First-principles data

1. intermetallic GaAl₃ (Cmmm): DFT-r2SCAN (remark: doubtful) mean magnitude of the group velocity on the Fermi surface 12.35 10⁵ m/s
2. MgCdAt4 (I41/a): r2SCAN+D4 formation energy -0.99 eV per atom
3. Cu₂GeSnY₂ (P3m1): DFT-PBEsol K0 93 GPa
4. SrCaS₄ (strontium calcium sulfide) (P2/c): DFT (LDA) orientationally averaged effective hole mass (harmonic average) 0.547 m₀
5. Pt₂SSe₅Ta (P3m1), at 2 GPa: DFT (LDA) density of electronic states g(E) within roughly 0.2 eV on either side of the Fermi level 0.323 states/eV per atom
6. intermetallic BaPt₄In (F4̄3m): DFT-PBEsol formation energy -0.53 eV per atom
7. BF₄Ga (I4̄2m): DFT-r2SCAN orientationally averaged effective hole mass (harmonic average) 3.077 m₀
8. NaBaHgAs (sodium barium mercury arsenide) (F4̄3m): r2SCAN+D3(BJ) calculated smallest valence-to-conduction band gap at the same k-point 1.237 eV
9. CdGa2O4 (P-42m): SevenNet-0 (machine-learned potential) lowest zone-center optical phonon frequency (negative if imaginary) 86.78 cm-1
10. beta-MoB (Cmcm), -0.8% biaxial strain in the (001) plane: DFT-r2SCAN cell volume per atom 10.2 Å^3/atom; vs expt.: unstrained MoB (I41/amd): volume = 10.23 Å³/atom (diffraction)
11. intermetallic HfTaIn₄ (P4/mmm), (001) in-plane biaxial strain of +1%: DFT-PBEsol lowest zone-center optical phonon frequency (negative if imaginary) 61.95 cm-1
12. Zn5SSe4 (I-4m2): r2SCAN+D3(BJ)-ATM calculated band gap 2.03 eV; vs expt.: ZnS0.2Se0.8 (P63mc): band gap = 2.84 eV (nanostructure, UV-vis absorption edge)